Simulation summary

Crystal  Symmetry  Functional  Volume [Å3/atom]  experimental value
PuNi3  R-3m, #166  r2SCAN meta-GGA  14.0  volume = 14.64 Å³/atom (diffraction)
NaLa4AuO8  Cmmm  r2SCAN meta-GGA  15.2  -
Sc4Rh5In  P4/mmm  r2SCAN meta-GGA  16.5  -
Sr3Co2O6  C2/c, #15  r2SCAN+U  12.6  -
Sc2W4Ga3C3  C2/c  r2SCAN meta-GGA  14.0  -
Y2Pt4P3  I-4m2, #119  r2SCAN meta-GGA  17.7  -
LaV2Fe9  R-3m, #166  r2SCAN meta-GGA  14.2  -
La2RhIrIn4  Amm2  r2SCAN meta-GGA  23.3  -
Na3Fe2Cl8  C2/m  r2SCAN+U+rVV10  24.6  -
Y4ZrPd15  P4/mmm, #123  r2SCAN meta-GGA  16.9  -
Sr2Ag3ZnIn4  P-4m2, #115  r2SCAN meta-GGA  25.1  -
La2AgO2  I4/mmm, #139  r2SCAN meta-GGA  22.0  -
VFe2Pt2  C2/m, #12  r2SCAN meta-GGA  13.9  -
Sc5Ru6Sn  Cmmm  r2SCAN meta-GGA  16.3  -
Ca2YWO6  C2/m, #12  r2SCAN+U  13.2  -
Sc3PdN  Cmcm  r2SCAN meta-GGA  16.6  -
MgGa2Cl6  C2/c, #15  r2SCAN+rVV10  25.2  -
PtCr2O6  Pnnm  r2SCAN+U  10.4  -
CdRh2S4  Fd-3m, #227  r2SCAN meta-GGA  19.0  -
Ti2Nb2Ir  I4/mmm, #139  r2SCAN meta-GGA  16.3  -
V4CoGaC2  P-6m2, #187  r2SCAN meta-GGA  11.3  -
K2ZnPd2O6  C2/m, #12  r2SCAN meta-GGA  13.6  -
Ca2SnS  R-3m, #166  r2SCAN+rVV10  26.8  -
Ba2Zn(PO4)2  C2/m, #12  r2SCAN meta-GGA  16.2  -